Simulation summary

Pa3Ge (Pm-3m)
functional: r²SCAN
atomic volume: 22.4 Å^3/atom

tetragonal RbCrF3 perovskite (I4/mcm, No. 140)
functional: r2SCAN+U
atomic volume: 15.3 Å^3/atom

HgCr2S4 (Fd-3m)
functional: PBE
D_calc: 5.22 g/cm^3
E_compound − E_competing phases: -1 meV atom⁻¹
energy of cohesion: 3.53 eV atom⁻¹
measured: density 5.32 g/cm³ (spinel)

Ni13In9 (C2/m, No. 12)
functional: r²SCAN
E_form: -0.13 eV atom⁻¹

K3AuCl2 (I4/mmm, No. 139)
functional: r2SCAN+rVV10
E_form: -1.56 eV atom⁻¹

CdMnO3 (R-3)
functional: r2SCAN+U
E_form: -1.68 eV atom⁻¹

Hg4O2BrF (Cc)
functional: r2SCAN+D4
D_calc: 9.64 g/cm^3
E_compound − E_competing phases: 25 meV atom⁻¹

MnOs (Pnma, No. 62)
functional: PBE
D_calc: 16.10 g/cm^3
E_compound − E_competing phases: 1 meV atom⁻¹
energy of cohesion: 6.17 eV atom⁻¹
D(EF): 1.01 per eV per atom

scandium(III) fluoride (Fd-3m, No. 227)
functional: r²SCAN
D_calc: 2.11 g/cm^3
E_compound − E_competing phases: 26 meV atom⁻¹
energy of cohesion: 5.90 eV atom⁻¹
measured: ScF3 (Pm-3m): density 2.5 g/cm³, cohesive energy 5.86 eV per atom (heats of formation)

CsLaMn4N4 (P4/mmm, No. 123)
functional: r²SCAN
E_form: -0.54 eV atom⁻¹

CuGaF6 (R32, No. 155)
functional: PBE
D_calc: 4.12 g/cm^3
E_compound − E_competing phases: 38 meV atom⁻¹
energy of cohesion: 3.57 eV atom⁻¹
D(EF): 0.10 per eV per atom

CuSbS2 (Pnma)
functional: HSEsol
E_form: -0.34 eV atom⁻¹
measured: formation enthalpy -126.9 kJ/mol (powder, 298 K, EMF with a Cu+ solid electrolyte)